First-principles data

When neutral Te on the Ga site (site 3 of 3) in a sheet of gallium(II) telluride (GaTe) (simulation box of 36 atoms) is calculated with HSE03, the calculated gap between the highest occupied and lowest unoccupied levels is 0.792 eV, the net spin magnetization integrated over the cell is 1 Bohr magnetons and the largest local spin magnetic moment μ<sub>spin</sub> is 0.200 Bohr magnetons.

When the TiW<sub>2</sub>CN<sub>2</sub>(11-20) surface (P-6m2) (4.3-Å-thick slab) is calculated with PBEsol, the surface energy is 3.62 J/m².

We ran PBE on the Ni<sub>3</sub>Al<sub>2</sub>Sb<sub>2</sub>(010) surface (Cm) (3.9-Å-thick slab) and found that its electronic density of states near the Fermi level (within about 0.2 eV) is 0.685 states/eV per atom.

When the (110) surface of Heusler MnCo2Sb (Fm-3m) (8.4 Å film) is calculated with LDA, the total magnetic moment per atom is 1.33 μ_B/atom.

When γ-GaSe (R3m) is calculated with PBE+D3(BJ), the average volume per atom is 24.4 A^3/atom. Experimentally, GaSe (P63/mmc) has a volume of 24.13 Å³/atom (diffraction).

We ran PBEsol on TiNbN<sub>2</sub> (I4<sub>1</sub>/amd) and found that its electronic density of states near the Fermi level (within about 0.4 eV) is 0.456 states/eV per atom.

We ran HSE06@PBE on a 2D sheet of CdI2-type platinum(IV) oxide (1 layer thick) and found that its calculated smallest valence-to-conduction band gap at the same k-point is 3.758 eV.

We ran r²SCAN on a 2D sheet of Ge<sub>2</sub>SiH (bromine replacing the outermost hydrogen) and found that its calculated smallest valence-to-conduction band gap at the same k-point is 1.005 eV.

When a sheet of GaS (R3m) (1 layer) is calculated with PBE0@PBE, the calculated VBM–CBM gap is 4.02 eV. As measured, GaS (3-layer polytype, R3m) has a band gap of 2.53 eV (nanostructure, optical).

When the InAlO<sub>3</sub>(11-20) surface (R3m) (6.5-Å-thick slab) is calculated with HSE06@PBE, the calculated VBM–CBM gap is 3.26 eV.

When Bi on the S site in trigonal Mo2SSeTe2 (P3m1, no. 156) (1 in every 4 substituted) is calculated with MACE-MPA-0 (machine-learned potential) (remark: doubtful: it includes the strain energy of another functional's geometry), the ΔE<sub>sub</sub> is 2.03 eV.

We ran PBEsol on Hg on the In site in InCu<sub>3</sub>O<sub>2</sub> (R-3m) (1-in-4 replacement) and found that its cell parameter a is 5.698 angstrom, its lattice constant c is 9.946 angstrom, its doped-site bond distance d<sub>avg</sub>, averaged over the 2 nearest neighbours is 2.805 angstrom and its relative change in volume per atom is 0.556 %.

When the (001) surface of galena (PbS) (Fm-3m) (11.8 Å film) is calculated with revPBE, the calculated VBM–CBM gap is 1.28 eV. Measurements on bulk PbS (Fm-3m) find a band gap of 0.4 eV (298 K).

We ran PBEsol on corundum-type Ti2O3 (R-3c) and found that its average volume per atom is 10.2 A^3/atom. Measurements on it find a volume of 10.44 Å³/atom (diffraction).

When a 2D sheet of TiSnS<sub>4</sub> (Cm) (2 monolayers) is calculated with r2SCAN+rVV10 (remark: doubtful), the ionization potential is 6.61 eV.

When a 2D sheet of ordered W<sub>0.5</sub>Mo<sub>0.5</sub>Se<sub>2</sub> (Pmma) (2 monolayers) is calculated with PBE+D3(BJ), the cleaving energy is 0.59 J/m².

When Ge7Sn2Si (Imm2) is calculated with PBE, the formation energy per atom is 0.06 eV/atom.

When the (11-20) surface of TaNbCN (P3m1) (9.0 Å film) is calculated with PET-OMAD-S (machine-learned potential), the surface energy is 3.19 J/m².

We ran PBEsol on ordered In<sub>0.25</sub>Al<sub>0.75</sub>N (Cm) and found that its average volume per atom is 11.6 A^3/atom.

When the Cu<sub>2</sub>NCl(100) surface (C2) (4.7-Å-thick slab) is calculated with PBEsol, the ionization potential is 6.36 eV.

We ran PBE on the TaVN<sub>2</sub>(100) surface (Imm2) (4.3-Å-thick slab) and found that its surface energy is 3.08 J/m².

When Cd substituting for In in In (Fm-3m) (1 in 27) is calculated with PBE+D4, the electronic density of states near the Fermi level (within about 0.4 eV) is 0.444 states/eV per atom.

We ran PET-OMat-S (machine-learned potential) on TaNbW<sub>2</sub>Te<sub>8</sub> (Pm) (remark: doubtful: it relaxed to a cell whose proportions differ from the given one's by over 8%) and found that its formation energy per atom is -0.24 eV/atom.

When Ga4PAs2Sb (P-42m) is calculated with PET-OMat-S (machine-learned potential), the bulk modulus B<sub>0</sub> is 57 GPa.

When GeSb2Se2Te2 (R3m) is calculated with MS2, the directionally averaged hole effective mass (harmonic mean) is 0.193 m_0.

When the ordered Mg<sub>0.6</sub>Zn<sub>0.4</sub>O(010) surface (Immm) (4.2-Å-thick slab) is calculated with LDA, the calculated smallest valence-to-conduction band gap at the same k-point is 2.216 eV.

When neutral As on the Sn site (next to 6 As) in ordered SnAs<sub>0.75</sub>P<sub>0.25</sub> (Pm-3m) (pure-element reservoirs, 32-atom supercell) is calculated with vdW-DF-cx (remark: doubtful: it includes the strain energy of another functional's geometry), the formation energy E<sub>f</sub> is 0.58 eV.

When Ti<sub>2</sub>AuCu (P4mm) is calculated with PBEsol, the average volume per atom is 15.1 A^3/atom.

When a neutral vacancy on the Ge sublattice (site 4 of 5) in ordered Ge<sub>0.625</sub>Si<sub>0.375</sub> (P3m1) (simulation box of 32 atoms) is calculated with PBEsol, the mean outward NN displacement Δr around the defect is -0.263 angstrom and the maximum host-atom displacement is 0.364 angstrom.

We ran SevenNet-0 (machine-learned potential) on LuSc<sub>7</sub>Te (P-6) and found that its G<sub>Hill</sub> is 13.67 GPa, its VRH-averaged elastic modulus E is 38.24 GPa, its max. Γ phonon freq. (computed cell) is 189.9 cm⁻¹, its ΔH<sub>mix</sub> relative to Lu<sub>8</sub>Te (P-62m) and Sc<sub>8</sub>Te (P-62m) is 7.872 meV/atom, its VRH Poisson's ratio is 0.398 and its polycrystalline P-wave velocity is 4.214 km s⁻¹.

When PtCoNi<sub>2</sub>Si<sub>4</sub> (Pm) is calculated with MACE-MPA-0 (machine-learned potential), the average volume per atom is 12.8 A^3/atom.

When β-gallia (C2/m) is calculated with PBE, the average volume per atom is 11.0 A^3/atom. In the lab, it shows a volume of 10.44 Å³/atom (273 K, diffraction).